## CsPbI$_{3}$ (space group #140)
DFT (PBE) results
average volume per atom: 50.9 Å³/atom
measured: CsPbI3 (Pnma): volume = 44.51 Å³/atom (295 K, diffraction)

## GaAlNAs (space group R3m), -0.5% uniaxial strain along [0001]
PET-MAD-S 1.6 (machine-learned potential) results
average volume per atom: 16.0 Å³/atom

## rock-salt TiN
MS2 results
average volume per atom: 9.5 Å³/atom
measured: volume = 9.49 Å³/atom (diffraction)

## TiO$_{2}$ (space group #152), +1.2% isotropic strain within the (0001) plane
Buckingham (force field) results
average volume per atom: 21.5 Å³/atom
measured: unstrained TiO2 (P42/mnm): volume = 10.41 Å³/atom (diffraction)

## HfSnO$_{4}$ (space group #115)
PET-OMAD-S (machine-learned potential) results
average volume per atom: 11.2 Å³/atom

## AlAg (space group #166)
r2SCAN meta-GGA results
average volume per atom: 16.4 Å³/atom

## HfSiO4 (space group P-421m), at 2.5 GPa
r2SCAN meta-GGA results
average volume per atom: 9.9 Å³/atom
measured: HfSiO4 (I41/amd) at ambient pressure: volume = 10.73 Å³/atom (diffraction)

## ScInN$_{2}$ (space group #15)
WC results
average volume per atom: 12.1 Å³/atom

## KLaHf2O6 (space group P4/mmm)
PW91 results
average volume per atom: 14.1 Å³/atom

## HfNbC$_{2}$ (space group #123)
revTPSS results
average volume per atom: 11.7 Å³/atom

## NiIr (space group #221), under 1.5 GPa pressure
DFT (PBEsol) results
average volume per atom: 12.2 Å³/atom

## VZr (space group Pm-3m), +1.2% uniaxial strain along [001]
PBE+rVV10L results
average volume per atom: 18.9 Å³/atom